Computed values

r²SCAN run on TaWMo4RuIr (#25) finished: mean interatomic distance between tantalum and its 14 nearest neighbouring atoms = 2.903 Å
sX-LDA run on Cd2HgSSe2 (010) (#36), 3.7-Å-thick slab finished: conduction band minimum below the vacuum level = 4.11 eV
r²SCAN run on Mg2FeCo3 (#166) finished: mean density of states in a window of roughly ±0.4 eV centred on EF = 0.638 states/eV per atom, spin polarization near EF = -50.33 %, largest atomic spin magnetic moment = 2.828 μB
HSE06 run on Ta3C2 (R-3m) (remark: doubtful: it includes the strain energy of another functional's geometry) finished: E_f = -0.78 eV per atom
PET-OMat-S (machine-learned potential) run on dicobalt carbide (#58) finished: volume per atom = 9.1 Å³ per atom [lab value: volume = 9.38 Å³/atom (diffraction)]
r2SCAN+D3(BJ)-ATM run on MgBiO3 (R-3), neutral Li interstitial, 70-atom cell finished: calculated energy gap between occupied and unoccupied states = 0.000 eV
HSE06 run on Cs2NiAs2 (#15) finished: calculated widest gap in the density of states around EF = 1.592 eV, calculated energy gap between occupied and unoccupied states = 1.592 eV
HSE06 run on CaAg2S2 (11-20) (#164), 6.2-Å-thick slab finished: VBM depth below vacuum = 5.31 eV
PBEsol run on HfTiAuCu (#99), substitutional Co impurity at the Cu site, 12.5% Co-doped finished: mean density of states in a window of roughly ±0.4 eV centred on EF = 0.625 states/eV per atom
HSE06 run on RaB2PbO6 (#148), neutral interstitial H, 40-atom host supercell finished: calculated widest gap in the density of states around EF = 3.374 eV, calculated energy gap between occupied and unoccupied states = 3.374 eV, total magnetic moment per cell = 1 μB
BEEF-vdW run on TaNb3Al12 (P2/m), neutral Ta-on-Al antisite (site 3 of 6), 32-atom cell finished: mean density of states in a window of roughly ±0.4 eV centred on EF = 0.281 states/eV per atom
N12 run on Zn2In2O5 (11-20) (#160), 6.9-Å-thick slab (remark: doubtful: it includes the strain energy of another functional's geometry) finished: γ_surf = 0.82 J/m2
r2SCAN+D3(BJ)-ATM run on Ca3Ga4Si2 (110) (#12), 7.8-Å-thick slab finished: work function Φ = 4.07 eV
PET-MAD-S 1.6 (machine-learned potential) run on Pt5Al (#65) (remark: without LO-TO splitting) finished: highest Γ-point phonon frequency = 238 1/cm
r²SCAN run on Na3AlAs2 (#72), substitutional Se impurity at the As site, 1 of 16 replaced finished: substitution energy E_sub = -0.06 eV
PBEsol run on palladium monotelluride (#160), substitutional Bi impurity at the Te site, 6.67% Bi-doped finished: mean density of states in a window of roughly ±0.4 eV centred on EF = 0.432 states/eV per atom